{"formula": "monoclinic Hf5Zr2N7 (hafnium zirconium nitride)", "sg": "C2/m", "case": "-1% biaxial strain parallel to (010)", "xc": "PET-OMAD-S (machine-learned potential)", "volume [Å³/atom]": 11}
{"formula": "cubic BAs", "sg": "F-43m", "expt.": "refractive index 3.29 (at 657 nm, Fabry-Perot interference)", "xc": "GGA-PBEsol", "mean electronic relative permittivity": 9.867, "long-wavelength refractive index (mean over directions)": 3.141, "birefringence (extraordinary less ordinary index)": 0.000}
{"formula": "monoclinic Li2AgH3 (lithium silver hydride)", "sg": "C2/m", "xc": "GGA-PBE", "computed band gap [eV]": 0.9}
{"formula": "orthorhombic ordered Hf0.5Ti0.5Ge", "sg": "Pmma", "case": "-1.5% biaxial strain parallel to (001)", "xc": "DFT-LDA", "density of states within about 0.2 eV of the Fermi level [states/eV per atom]": 0.418, "energy relative to the unstrained cell [meV/atom]": 6.743, "mean in-plane stress, positive in tension [GPa]": -4.636}
{"formula": "tetragonal FeNiB2 (iron nickel boride)", "sg": "I41md", "xc": "MS2", "computed band gap [eV]": 0.0}
{"formula": "monoclinic ordered AlP0.375As0.625", "sg": "Pm", "case": "under uniaxial strain of -1.2% in the [001] direction", "xc": "PET-OMat-S (machine-learned potential)", "energy relative to the unstrained cell [meV/atom]": 1.286, "uniaxial stress, positive in tension [GPa]": -1.526}
{"formula": "WZ AlAs", "expt.": "AlAs (F-43m): band gap 2.17 eV (298 K)", "xc": "HSE06@PBE", "computed band gap [eV]": 2.4}
{"formula": "Sn2GeC7", "sg": "Imm2", "xc": "TPSS", "remark": "doubtful: it includes the strain energy of another functional's geometry", "formation energy [eV/atom]": 1.0}
{"formula": "TiIrPb", "sg": "P-62m", "case": "at 2 GPa", "xc": "LAK", "density of states within about 0.2 eV of the Fermi level [states/eV per atom]": 0.784}
{"formula": "tetragonal Na-Ag compound Na3Ag2", "sg": "P4/mmm", "case": "under an applied pressure of 2 GPa", "xc": "GGA-PBEsol", "volume [Å³/atom]": 22}
{"formula": "tetragonal PF4Cl", "sg": "P4/nmm", "xc": "DFT-LDA", "formation energy [eV/atom]": -2.0}
{"formula": "cubic Li-Tl-Pb compound Li2TlPb", "sg": "Fm-3m", "xc": "PET-OMat-S (machine-learned potential)", "bulk modulus [GPa]": 31}
{"formula": "monoclinic HfGeSi4O12", "sg": "C2", "xc": "MACE-MPA-0+D3(BJ) (machine-learned potential)", "remark": "without LO-TO splitting", "highest zone-center phonon [cm-1]": 1106}
{"formula": "ordered SnSe0.5Te0.5", "case": "2D sheet, both in-plane lattice constants changed by +2%", "xc": "GGA-PBE", "electron affinity [eV]": 3.6}
{"formula": "trigonal ordered Ge0.625Si0.375", "sg": "P3m1", "xc": "GGA-PBEsol", "volume [Å³/atom]": 22}
{"formula": "trigonal GeY3SbS7", "sg": "P3m1", "case": "keeping the GeBi3SbS7 lattice", "xc": "HSE", "computed band gap [eV]": 1.7}
{"formula": "orthorhombic PbSrRu2O6 (lead strontium ruthenium oxide)", "sg": "Imm2", "xc": "SevenNet-l3i5 (machine-learned potential)", "volume [Å³/atom]": 13}
{"formula": "cubic Mg-Pd compound MgPd", "sg": "Pm-3m", "case": "keeping the MgAg lattice", "xc": "SevenNet-0 (machine-learned potential)", "bulk modulus [GPa]": 49}
{"formula": "hexagonal Co-Cu compound Co5Cu", "sg": "P-6m2", "case": "+3% biaxial strain in (0001), no Poisson relaxation", "xc": "GGA-PBE", "mean distance to the nearest neighbour [Å]": 2.485, "shortest distance from Co to its first shell of neighbours [Å]": 2.458, "longest distance from Co to its first shell of neighbours [Å]": 2.609}
{"formula": "trigonal La2YLuO6 (lanthanum yttrium lutetium oxide)", "sg": "P3m1", "xc": "GGA-PBEsol", "bulk modulus [GPa]": 140}
{"formula": "monoclinic ordered HgS0.5Se0.5", "sg": "Cm", "xc": "GGA-PBE", "mean distance from the Hg site to its 4 nearest neighbours [Å]": 2.659}
{"formula": "Mo2S3Se", "case": "sheet", "xc": "GGA-PBE", "remark": "doubtful", "electron affinity [eV]": 5.3}
{"formula": "NbSiC2", "sg": "P3m1", "xc": "MACE-MPA-0 (machine-learned potential)", "bulk modulus [GPa]": 136}
{"formula": "LiSrN", "sg": "P42/mmc", "xc": "HSE", "computed band gap [eV]": 1.2}
{"formula": "monoclinic ordered Ge0.25Si0.75", "sg": "P2/m", "case": "under uniaxial strain of -0.5% in the [100] direction", "xc": "Tersoff (force field)", "energy relative to the unstrained cell [meV/atom]": 0.267, "uniaxial stress, positive in tension [GPa]": -0.828}
{"formula": "monoclinic TiSnTe4 (titanium tin telluride)", "sg": "P2/m", "case": "+2% uniaxial deformation along [010], cell otherwise fixed", "xc": "PBE+D3(BJ)", "density of states within about 0.2 eV of the Fermi level [states/eV per atom]": 0.555, "energy relative to the unstrained cell [meV/atom]": 2.597, "uniaxial stress, positive in tension [GPa]": 1.454}
{"formula": "AgCuAl2", "sg": "Pmm2", "case": "+3% uniaxial strain along [001]", "xc": "MACE-MPA-0 (machine-learned potential)", "energy relative to the unstrained cell [meV/atom]": 3.148, "uniaxial stress, positive in tension [GPa]": 2.030}
{"formula": "rhombohedral ordered Sn3P0.5As1.5", "sg": "R-3m", "case": "under an applied pressure of 2 GPa", "xc": "DFT-LDA", "computed band gap [eV]": 0.0}
{"formula": "CaIrO3-type MgGeO3", "expt.": "MgGeO3 (Pbca): optical gap 5.68 eV (polycrystal, 295 K, diffuse reflectance)", "xc": "HSE06@PBE", "computed smallest direct gap [eV]": 4.518}
{"formula": "cubic Li2S (lithium sulfide)", "sg": "Fm-3m", "case": "keeping the Li2Se lattice", "xc": "DFT-LDA", "computed smallest direct gap [eV]": 3.311}
{"formula": "monoclinic TaNbV2O10 (tantalum niobium vanadium oxide)", "sg": "Pm", "xc": "RPBE+U", "remark": "doubtful", "electron effective mass [m_e]": 1.70}
{"formula": "trigonal ordered MoSe1.5Te0.5", "sg": "P3m1", "xc": "rev-vdW-DF2", "volume [Å³/atom]": 22}